Calculated properties

r2SCANh gives P$_{2}$Se$_{5}$ [P2$_{1}$/c, monoclinic] (on the r2SCAN+rVV10 structure) a calculated energy gap of 1.93 eV.
optB88-vdW gives rock-salt CeS a V/N of 23.4 Å3/atom. Experimentally, it has a volume of 24.11 Å³/atom (diffraction).
r2SCAN+rVV10 with independent particles and HSE06's gap, where absorption reaches 1 per μm predicts that CdDyCsSe$_{3}$ [Cmcm, orthorhombic] (on the r2SCAN+rVV10 structure) (remark: 4f levels left out) has a calculated optical band gap of 3.19 eV. In the lab, CdDyCsSe3 (Cmcm) shows a band gap of 2.57 eV (single crystal, (010) face).
PBE+D3 predicts that AgHf [P4/nmm, tetragonal] has a ΔH$_{f}$ of -0.13 eV per atom.
HSEsol gives monoclinic GaTe [C2/m] a ΔH$_{f}$ of -0.43 eV per atom. Experimentally, GaTe (C2/m) has a formation enthalpy of -78.8 kJ/mol (298 K, calorimetry).
PBE0 gives rock-salt RbI [Fm-3m, cubic] a static dielectric constant ε$_{0}$ of 5.4. Experimentally, RbI (Fm-3m) has a static permittivity of 4.94 (298 K, at 5 kHz).
HSEsol gives Ga$_{3}$Pr$_{3}$Ge$_{2}$O$_{10}$S$_{3}$ [P-62c, hexagonal] a ΔH$_{f}$ of -2.30 eV per atom.
BLYP gives inverse spinel Fe$_{3}$O$_{4}$ a ΔH$_{f}$ of -1.39 eV per atom. Experiment gives it a formation enthalpy of -1117.1 kJ/mol (magnetite, 298 K).
PBE0 gives SiB$_{6}$ [Pm-3m, cubic] (remark: from a calculation that gave no moduli) an elastic stiffness constant C$_{11}$ of 439 GPa, an elastic stiffness constant C$_{12}$ of 20.8 GPa, an elastic stiffness constant C$_{13}$ of 20.8 GPa, an elastic stiffness constant C$_{33}$ of 439 GPa, an elastic stiffness constant C$_{44}$ of -11.4 GPa and an elastic stiffness constant C$_{66}$ of -11.4 GPa.
mBJ gives NaCl (on the r2SCAN structure) a calculated E$_{g}$^dir of 8.32 eV. Experimentally, NaCl (Fm-3m) has a band gap of 8.6 eV (NaCl structure).
r2SCAN0 predicts that CsCl-type CsI has a highest Γ-point phonon frequency including LO-TO splitting of 86.1 cm⁻¹ and a LO phonon frequency at Γ of 86.1 cm⁻¹. When it is measured, the zone-centre LO phonon is 85 cm⁻¹ (CsCl type, infrared reflectivity oscillator fit).
DFT (PBEsol) predicts that γ-TiAl [P4/mmm] has a bulk elastic modulus of 121 GPa. When TiAl (γ, P4/mmm) is measured, the bulk modulus is 111 GPa.
PBE+U predicts that rutile-type NiF$_{2}$ has a longitudinal sound velocity of 5.92 km/s, a transverse sound velocity v$_{t}$ of 3.03 km/s and a θ$_{D}$ of 434 K. Experiment gives NiF2 (P42/mnm) a longitudinal speed of sound of 6.147 km/s (rutile, 300 K, isotropic Hill average from single-crystal elastic constants, ultrasonic pulse), a transverse speed of sound of 3.088 km/s (rutile, 300 K, isotropic Hill average from single-crystal elastic constants, ultrasonic pulse) and a Debye temperature of 461.9 K (rutile, 300 K, from elastic constants, from Hill average sound velocities at room temperature, ultrasonic pulse).
B3LYP predicts that Nd10OSe14 [I41/acd] has a ΔH$_{f}$ of -2.25 eV per atom.
AM05 predicts that LaTe3 [Cmcm] has a longitudinal sound velocity of 2.22 km/s, a transverse sound velocity v$_{t}$ of 1.33 km/s and a θ$_{D}$ of 80.1 K. Measurements on LaTe3 (Cmcm) find a Debye temperature of 180 K (from the low-temperature heat capacity, on a single crystal).
optB88-vdW predicts that bcc Ta has a V/N of 18.1 Å3/atom. When it is measured, the volume is 18.06 Å³/atom (diffraction).
HSE06+D3 gives cubic NiS$_{2}$ (remark: D3 may have made this false; in its own antiferromagnetic order) a magnetic moment per atom of 0.00 μ_B/atom.
LC-ωPBE gives hexagonal GaS (on the r2SCAN+rVV10 structure) a calculated energy gap of 6.88 eV. Experiment gives it a band gap of 2.5 eV.
r2SCAN meta-GGA predicts that ZnEr$_{2}$BaO$_{5}$ [Pnma, orthorhombic] (on the r2SCAN+rVV10 structure) has an electronic dielectric constant of 4.20.
LAK gives NaBrO3 [P2_13] an elastic stiffness constant C$_{33}$ of 72.8 GPa, an elastic stiffness constant C$_{44}$ of 18.1 GPa and an elastic stiffness constant C$_{66}$ of 18.1 GPa. Experimentally, NaBrO3 (P213) has a C44 of 15.23 GPa (single crystal, 298 K).
vdW-DF2, Reuss's bound, as under hydrostatic pressure gives MnBaF$_{4}$ [Cmc2$_{1}$, orthorhombic] a bulk elastic modulus of 49 GPa.
DFT-LDA gives orthorhombic W$_{3}$Al$_{2}$O$_{12}$ a highest Γ-point phonon frequency including LO-TO splitting of 1062 cm⁻¹.
DFT (PBEsol) predicts that Mo$_{2}$Ag$_{2}$O$_{7}$ [P-1, triclinic] has a ΔH$_{f}$ of -1.46 eV per atom.
QSGW gives Sn$_{2}$P$_{2}$Se$_{6}$ [P2$_{1}$/c, monoclinic] (on the r2SCAN+rVV10 structure) a calculated energy gap of 2.24 eV. Measurements on Sn2P2Se6 (P21/c) find a band gap of 1.73 eV (single crystal).
r2SCANh predicts that siderite (FeCO$_{3}$) has an elastic stiffness constant C$_{33}$ of 149 GPa, an elastic stiffness constant C$_{44}$ of 41.0 GPa and an elastic stiffness constant C$_{66}$ of 55.1 GPa. When it is measured, the C33 is 125 GPa (by Brillouin spectroscopy), the C44 is 41 GPa (by Brillouin spectroscopy) and the C66 is 59 GPa (give or take 3, by Brillouin spectroscopy).
MS2 gives AsI$_{3}$ [R-3, rhombohedral] a V/N of 41.6 Å3/atom. Experimentally, it has a volume of 40.19 Å³/atom (diffraction).
LAK predicts that eskolaite (Cr$_{2}$O$_{3}$) has a bulk elastic modulus of 228 GPa. Measurements on Cr2O3 (R-3c) find a bulk modulus of 238 GPa (eskolaite, isothermal).
r2SCAN meta-GGA gives CeCoIn5 [P4/mmm] an atomization energy per atom of 3.29 eV per atom.
vdW-DF-cx gives L21 GaHfNi$_{2}$ a magnetic moment per atom of 0.00 μ_B/atom.
PET-OMAD, harmonic, on a structure that the potential relaxed and DFT didn't gives 211 MAX phase AlNb$_{2}$C (remark: without LO-TO splitting) a highest optical phonon frequency at Γ of 648 cm⁻¹.
PET-MAD, harmonic, on a structure that the potential relaxed and DFT didn't predicts that CsCl-type TlI has a zone-center TO phonon frequency of 25.1 cm⁻¹. In the lab, it shows a zone-centre TO phonon of 52 cm⁻¹ (CsCl type).
HSE06 with spin-orbit coupling gives K$_{4}$GeP$_{4}$S$_{12}$ [C2/c, monoclinic] (on the r2SCAN+rVV10 structure) a calculated energy gap of 3.16 eV. Experiment gives K4GeP4S12 (monoclinic) a band gap of 3.0 eV (single crystal).